We ran DFT (r2SCAN) on As substituting for Te in HgTe [F-43m] (6.25% As) and found that its a-axis lattice constant is 6.535 Å, its doped-site bond distance d_avg, averaged over the 4 nearest neighbours is 2.576 Å and its relative change in volume per atom is -1.732 %.
When Hf₂Ir [I4/mmm] is calculated with SG4, the electronic DOS in a window of about ±0.2 eV centered on the Fermi energy is 0.635 states/eV per atom and the mean Fermi speed is 4.041 10⁵ m/s.
We ran r2SCAN+rVV10 on ClO₂SbSr [P2₁/m] (remark: doubtful) and found that its electron effective mass m* is 0.91 m_0.
When scheelite-type CaMoO4 [I41/a] is calculated with r2SCAN+rVV10, the calculated largest energy gap near the Fermi level is 3.796 eV and the calculated occupied-unoccupied gap is 3.796 eV. When it is measured, the band gap is 3.79 eV (tetragonal scheelite, powder, UV-vis diffuse reflectance).
We ran hybrid DFT (HSE06) on a (110)-oriented B₂CS surface [I4̄2d] (7.3 Å film) and found that its VBM depth below vacuum is 5.47 eV.
When a neutral selenium vacancy defect (next to 1 Sn and 2 Ta) in S₄Se₄Sn₃Ta [P2/m] (24-atom cell, from the pure elements) is calculated with HSE06+D3(BJ) (remark: doubtful: it includes the strain energy of another functional's geometry), the formation enthalpy is 2.03 eV.
We ran GFN1-xTB (tight binding) on Si6Ge5C [P31m] and found that its V/N is 20.5 Å³/atom.
We ran DFT (r2SCAN) on a (100)-oriented FeTa₆V surface [I4/mmm] (11.2 Å film) and found that its work function is 4.74 eV.
We ran HSEsol on a lutetium atom occupying a zirconium lattice site in S₃Zr [P2₁/m] (1 in 8) and found that its calculated largest energy gap near the Fermi level is 1.476 eV, its calculated occupied-unoccupied gap is 0.158 eV, its net spin magnetisation per cell is 1 μ_B and its largest local spin magnetic moment μ_spin is 0.114 μ_B. As measured, undoped S3Zr (monoclinic, P21/m) has an optical gap of 2.17 eV (single crystal, optical transmission).
We ran DFT-PBEsol on a (112̄0)-oriented delta-Al₃Pd₂ surface (4.2 Å film) and found that its electronic DOS in a window of about ±0.2 eV centered on the Fermi energy is 0.621 states/eV per atom.
We ran hybrid DFT (HSE06) on BiPdPt₈Sc₂ [I4/mmm] (middle pair) (remark: doubtful: it includes the strain energy of another functional's geometry) and found that its pair association energy (negative favors association) is -0.001 eV.
When a neutral scandium vacancy defect in Co₃Sc₂Si [P6₃/mmc] (36-atom cell, from the pure elements) is calculated with DFT-PBEsol, the formation enthalpy is 3.02 eV.
When a (100)-oriented AuLaPdSn₂ surface [P4/nmm] (9.2 Å film) is calculated with HSE12, the electronic DOS in a window of about ±0.2 eV centered on the Fermi energy is 0.417 states/eV per atom.
When InLa₂Pt₂ [P4/mbm] is calculated with DFT-PBEsol, the calculated energy gap is 0.00 eV.
When a (010)-oriented BPd₂ surface [Pnnm] (5.1 Å film) is calculated with optB88-vdW (remark: doubtful: it includes the strain energy of another functional's geometry), the surface formation energy is 1.85 J m⁻².
When a (001)-oriented AgHfNb surface [P4/nmm] (9.6 Å film) is calculated with hybrid DFT (HSE06), the work function is 3.94 eV.